Calculations on Se substituting for Br in RbSn2AsBr2 [P-6m2] (1 in 8) with HSE06 hybrid DFT (remark: doubtful) yield a calculated widest gap near the Fermi level of 0.309 eV, a net spin moment of the cell of 0.500 μB and a largest spin moment on one atom of 0.050 μB.

Calculations on As substituting for Ge (site 4 of 5) in Ge5Sn7 [Pmm2] (20% As) with r2SCAN meta-GGA yield a density of states within about 0.4 eV of the Fermi level of 0.144 states/eV per atom.

With GGA-PBE, we obtain for a neutral Te vacancy (V_Te) in wurtzite magnesium telluride (36-atom supercell) a mean outward shift of the defect site's first shell of neighbours of -0.358 Å and a largest shift of a host atom of 0.565 Å.

With HSE06 hybrid DFT, we obtain for the (11-20) layered hexagonal aluminum nitride surface (8.3 Å thick) an ionization potential of 5.49 eV. In experiments on AlN (P63mc), the ionisation energy is 9.5 eV (air-exposed epitaxial film, unchanged after sputter and anneal, synchrotron ARUPS).

With GGA-PBEsol, we obtain for the (100) surface of Co3Ni2Si10 [C2/m] (10.9 Å film) a work function of 4.98 eV.

Calculations on rock-salt thorium monosulfide with GGA-PBEsol yield a volume of 22.6 Å³ per atom. When it is measured, the volume is 22.80 Å³/atom (diffraction).

Calculations on W7Mo [P-4m2] with rSCAN yield a density of states within about 0.4 eV of the Fermi level of 0.406 states/eV per atom.

Calculations on the (100) InPd2Sb surface [Pmn2_1, no. 31] (3.9 Å thick) with GGA-PBEsol yield a density of states within about 0.2 eV of the Fermi level of 0.679 states/eV per atom.

Calculations on C3GeSi6 [Cm, no. 8] with AM05 yield a density of states within about 0.4 eV of the Fermi level of 0.127 states/eV per atom.

Calculations on a neutral Ge vacancy in A15 Nb3Ge [Pm-3n] (32-atom cell, Nb-rich) with r2SCAN meta-GGA yield a defect formation energy of 3.23 eV.

With MACE-MPA-0 (machine-learned potential), we obtain for S3Se4Ta2TeW2 [P3m1, no. 156] (remark: doubtful: it includes the strain energy of another functional's geometry) an energy of formation of -0.67 eV per atom.

Calculations on the (010) surface of Hf2ZrTiN4 [C2/m] (7.9 Å film) with r2SCAN meta-GGA yield a work function of 3.35 eV.